Computed values

Within r²SCAN, cubic BN [F-43m, #216] (-1.2% [001] uniaxial strain) is found to have an elastic strain energy of 2.129 meV atom⁻¹ and an applied uniaxial stress (σ > 0 for tension) of -9.089 GPa.

Within HSE06, V2PtC [R3m] is found to have a θ_D from the mean sound velocity of 501.5 K.

cubic Tl2CdZnF6 (thallium cadmium zinc fluoride) [Fm-3m, #225] (at the lattice parameters of Cs2CdZnF6) was studied in HSE06, where its ⟨d_NN⟩ equals 2.307 angstrom and its mean distance d_avg of the 12 nearest atoms from the Tl site equals 3.089 angstrom.

Within LDA, HfAg2 [P6/mmm] (on the lattice of HfCu2) is found to have a theoretical band gap E_g of 0.00 eV.

tetragonal intermetallic MoZn3 [P4/mmm, #123] was studied in SevenNet-0 (machine-learned potential), where its average volume per atom equals 14.5 Å3/atom.

Within PBEsol, Y4Fe4B3C [I4mm] (remark: doubtful: it relaxed to a cell whose proportions differ from the given one's by over 8%) is found to have an average volume per atom of 15.3 Å3/atom.

In experiments on unstrained LiO (P63/mmc), the optical gap is 3.0 eV (powder, 295 K, UV/Vis diffuse reflectance). hexagonal LiO (lithium oxide) [P-6m2, #187] (strained +3% in shear between [0001] and [11-20]) was studied in r²SCAN, where its theoretical band gap E_g equals 2.26 eV.

hexagonal Hf2OS [P6_3/mmc, #194] was studied in HSE06, where its theoretical band gap E_g equals 0.00 eV.

Ca2Pd3As [R-3m] was studied in PBEsol, where its theoretical band gap E_g equals 0.00 eV.

Within r²SCAN, Sr2ZnNAs [P21/m] is found to have a minimum optical phonon frequency ω_min at the Γ point (imaginary modes negative) of 67.70 cm-1, an orientation-averaged phonon thermal conductivity at 300 K of 3.783 W/(m·K) and an orientation-averaged phonon thermal conductivity at 300 K for isotopically pure material of 3.818 W/(m·K).

Within r²SCAN, tetragonal intermetallic CoCu5 [P4/mmm, #123] is found to have a minimum optical phonon frequency ω_min at the Γ point (imaginary modes negative) of 90.38 cm-1.

Within HSE06, VCo3Te4 [P-43m] is found to have a longitudinal sound velocity v_l (polycrystalline) of 3.037 km s⁻¹, a shear sound speed (polycrystalline) of 1.449 km s⁻¹ and a θ_D from the mean sound velocity of 174.6 K.

Within PBEsol+D3(BJ), rhombohedral NaLi4NBr2 [R-3m, #166] is found to have an average volume per atom of 15.7 Å3/atom.

Experimentally, unstrained Bi2Se3 (rhombohedral tetradymite, R-3m) has a highest zone-centre phonon of 178.2 cm⁻¹ (single crystal, 10 K, Raman scattering). Within PET-OMAD-S+D3(BJ) (machine-learned potential), rhombohedral Bi2Se3 [R-3m, #166] (-3% [0001] uniaxial strain) (remark: without LO-TO splitting) is found to have a highest phonon wavenumber at q = 0 (without LO–TO splitting) of 183 cm-1.

Ba2Au [R-3m] was studied in r²SCAN, where its average volume per atom equals 50.3 Å3/atom.

Within PBEsol, tetragonal intermetallic TaZnAl [P4/nmm, #129] (at the lattice parameters of TaAuAl) is found to have a DOS within ~0.2 eV of E_F of 0.485 states/eV per atom, a Drude ħω_p (rms average over x, y and z) of 5.000 eV, a basal-plane Drude plasma energy ħω_p of 5.556 eV, an intraband plasma frequency ω_p (E ∥ c) of 3.642 eV, an orientationally averaged ρλ figure of merit of 12.06 10⁻¹⁶ Ω m² and a basal-plane ρλ of 9.802 10⁻¹⁶ Ω m².